DFT results

EAM (force field) gives PtTi intermetallic [No. 198] an atomic volume of 16.6 A^3/atom. As measured, PtTi (Pm-3m) has a volume of 16.26 Å³/atom (diffraction).

PBEsol predicts that Ag6ZnGa intermetallic [No. 187] (9 GPa) has an atomic volume of 15.1 A^3/atom.

rev-vdW-DF2 predicts that TeSe [P1] (+0.5% uniaxial strain along [100]) (remark: doubtful: it relaxed to a cell whose proportions differ from the given one's by over 8%) has an atomic volume of 29.0 A^3/atom.

PBEsol gives Ca2CrP3 [P-1] (-2% biaxial strain in the (001) plane) an atomic volume of 18.6 A^3/atom.

SevenNet-0 (machine-learned potential) gives calcium rhenium fluoride (CaReF6) [No. 148] (-1.6% axial strain in the [0001] direction) (remark: doubtful) an atomic volume of 19.2 A^3/atom.

mBEEF gives In3BN3P [No. 8] an atomic volume of 15.4 A^3/atom.

r²SCAN-L predicts that CaCu2Sn2 intermetallic [No. 12] has an atomic volume of 21.3 A^3/atom.

PET-MAD-S 1.6 (machine-learned potential) predicts that LuPo [No. 194] has an atomic volume of 29.7 A^3/atom. Experiment gives LuPo (Fm-3m) a volume of 29.20 Å³/atom (diffraction).

PET-OMat-S (machine-learned potential) gives palladium cobalt nickel silicide (PdCoNi2Si8) [No. 166] (6 GPa) an atomic volume of 13.3 A^3/atom.

PET-OMAD-S (machine-learned potential) gives Bi2InAlSc8N4 [No. 44] ((001) in-plane biaxial strain of +1%) an atomic volume of 17.0 A^3/atom.

PBEsol gives Co2Ir3NiAl6 [Pm] an atomic volume of 12.5 A^3/atom.

r²SCAN predicts that MgZr2Pt9 intermetallic [No. 123] has an atomic volume of 15.9 A^3/atom.

PBEsol predicts that Sc8MnCu2 intermetallic [No. 12] has an atomic volume of 19.3 A^3/atom.

r²SCAN predicts that spinel Al2CdO4 (4 GPa) has an atomic volume of 10.3 A^3/atom.

PBEsol gives CdAg3KC6N6 [No. 149] ((0001) in-plane biaxial strain of +0.5%) an atomic volume of 19.6 A^3/atom.

r²SCAN gives Cs4NiO4 [C2/m] an atomic volume of 23.5 A^3/atom.

PBEsol gives ordered Mg0.5Hg0.5Te [No. 31] (-1.5% axial strain in the [010] direction) an atomic volume of 33.7 A^3/atom.

rev-vdW-DF2 gives ordered GaTe0.5S0.5 [No. 164] (+1.6% axial strain in the [1-100] direction) an atomic volume of 26.4 A^3/atom.

r²SCAN gives Hf4AuGeC2 [P-6m2] an atomic volume of 16.1 A^3/atom.

r²SCAN gives CoCu2In4 intermetallic [No. 166] (remark: doubtful) an atomic volume of 18.5 A^3/atom.

EAM (force field) predicts that Ni5Cu2Au2 intermetallic [No. 71] ((001) in-plane biaxial strain of +2%) has an atomic volume of 12.7 A^3/atom.

SevenNet-l3i5 (machine-learned potential) predicts that platinum gold oxide (PtAuO2) [No. 10] has an atomic volume of 14.6 A^3/atom.

PBEsol predicts that HgCd3S2Te2 [No. 25] has an atomic volume of 29.3 A^3/atom.

rev-vdW-DF2 gives In2SnF4 [I4/mmm] an atomic volume of 19.0 A^3/atom.

LDA predicts that CaLaGa4 intermetallic [No. 216] has an atomic volume of 19.9 A^3/atom.

PET-OMat-S+D3(BJ) (machine-learned potential) gives ordered MoS0.5Se1.5 [No. 156] ((0001) in-plane biaxial strain of +1.5%) an atomic volume of 19.6 A^3/atom.

HSE06 gives bcc Si [Im-3m] an atomic volume of 14.3 A^3/atom. In the lab, Si (Fd-3m) shows a volume of 20.02 Å³/atom (300 K, diffraction).

PET-OMat-S (machine-learned potential) predicts that HfSi5N8 [I-4] (+2% biaxial strain in the (001) plane) has an atomic volume of 10.8 A^3/atom.

HSE06+D3 predicts that C4H5IN2O [No. 2] has an atomic volume of 12.3 A^3/atom. Experiment gives C4H5IN2O (P-1) a volume of 12.42 Å³/atom (296 K, diffraction).

r²SCAN+rVV10 gives tantalum tungsten titanium carbide (Ta3WTi2C6) [No. 164] (-1% axial strain in the [11-20] direction) an atomic volume of 10.6 A^3/atom.

r²SCAN gives Pt5Zn3 intermetallic [No. 65] (+1% axial strain in the [001] direction) an atomic volume of 14.6 A^3/atom.

MACE-MPA-0+D3(BJ) (machine-learned potential) predicts that BaBi2Nb2O9 [I4/mmm] has an atomic volume of 14.0 A^3/atom.